Crystal; Space group; measured; Theory; Remark; Result
KMnCl4; R-3; -; r2SCAN+U; -; V/N 27.3 Å3/atom
K2Ba2OTe2; I4/mmm; -; r2SCAN+rVV10; -; computed electronic band gap 2.05 eV
silver(II) fluoride; I4/mcm, tetragonal; AgF2 (Pbca): volume = 13.80 Å³/atom (diffraction); r²SCAN; -; V/N 13.8 Å3/atom
HgCdAsI; P2/m, monoclinic; -; HSE06; -; computed electronic band gap 1.89 eV
NaFeGe; P4/nmm, tetragonal; -; r²SCAN; -; "highest magnetic moment on any atom 2.84 Bohr magnetons; net magnetization 0.00 T; modulus of the electron spin polarization P(E_F) 0.0 %; FM stabilisation energy against the most favourable competing order -166 meV per magnetic atom"
NaSc2I6; P3, trigonal; -; r2SCAN+rVV10; -; "density 4.39 g/cm³; signed distance to the hull of all other phases (positive above) -22 meV/atom; cohesive energy per atom 3.45 eV per atom"
HfMnSb; P6_3/mmc, hexagonal; -; r2SCAN with spin-orbit coupling in second variation; -; "K (r2SCAN) 0.47 MJ/m³; E_MAE/magnetic atom (r2SCAN) 0.166 meV; orbital moment m_L of the most magnetic atom calculated with r²SCAN 0.068 Bohr magnetons"
aluminum phosphate; Fddd, orthorhombic; AlPO4 (phase not stated): optical gap = 8.1 eV; r2SCAN+rVV10; -; computed electronic band gap 6.36 eV
Ba4Cu3ScO8; I4/mmm, tetragonal; -; r2SCANh; -; "highest magnetic moment on any atom 0.61 Bohr magnetons; net magnetization 0.00 T"
FrCsSe2; I-4m2; -; r²SCAN; -; formation energy from the elements -0.96 eV per atom
LuNiSi2; Immm, orthorhombic; -; r²SCAN; -; "G 82.9 GPa; Young's modulus of elasticity 206 GPa"
LiScSn; P6_3/mmc, hexagonal; -; r²SCAN; -; bulk modulus K 60 GPa
Lu2BeO4; Cmc2_1, orthorhombic; -; r²SCAN; -; V/N 11.7 Å3/atom
MgSiO2(OH)2; P2_1/c, monoclinic; -; r2SCAN+rVV10; -; computed electronic band gap 6.18 eV
Li2NbMoO4; P-6m2, hexagonal; -; r²SCAN; -; magnetic moment 0.00 μB per atom
KY2CuS4; Cmcm; -; HSE06; -; computed minimum direct energy gap 2.05 eV
MnCrF7; Imma, orthorhombic; -; r2SCAN+U; the magnetic order is undecided; magnetic moment 0.33 μB per atom
BiAl(BO3)2; R-3, rhombohedral; -; r²SCAN; -; computed minimum direct energy gap 4.96 eV
LaAlS3; Pnma, orthorhombic; -; PBE; -; V/N 20.9 Å3/atom
NaIn3S4; I422, tetragonal; -; r2SCAN+rVV10; -; V/N 23.5 Å3/atom
LaAsTe; Pnma, orthorhombic; -; r²SCAN; -; "density 6.53 g/cm³; signed distance to the hull of all other phases (positive above) -45 meV/atom; cohesive energy per atom 4.53 eV per atom"
RbK2GdV2O8; P-3m1, trigonal; -; r²SCAN; -; "highest magnetic moment on any atom 6.85 Bohr magnetons; net magnetization 0.34 T; FM stabilisation energy against the most favourable competing order 0.0 meV per magnetic atom"
MnAsTe; P2_13, cubic; -; r²SCAN; -; "highest magnetic moment on any atom 4.01 Bohr magnetons; net magnetization 0.67 T; modulus of the electron spin polarization P(E_F) 100 %; FM stabilisation energy against the most favourable competing order 62 meV per magnetic atom"
Mn2Ni4AlSb; P4/mmm, tetragonal; -; r²SCAN; -; "density 8.00 g/cm³; signed distance to the hull of all other phases (positive above) 73 meV/atom; cohesive energy per atom 4.24 eV per atom; N(E_F) 0.55 per eV per atom"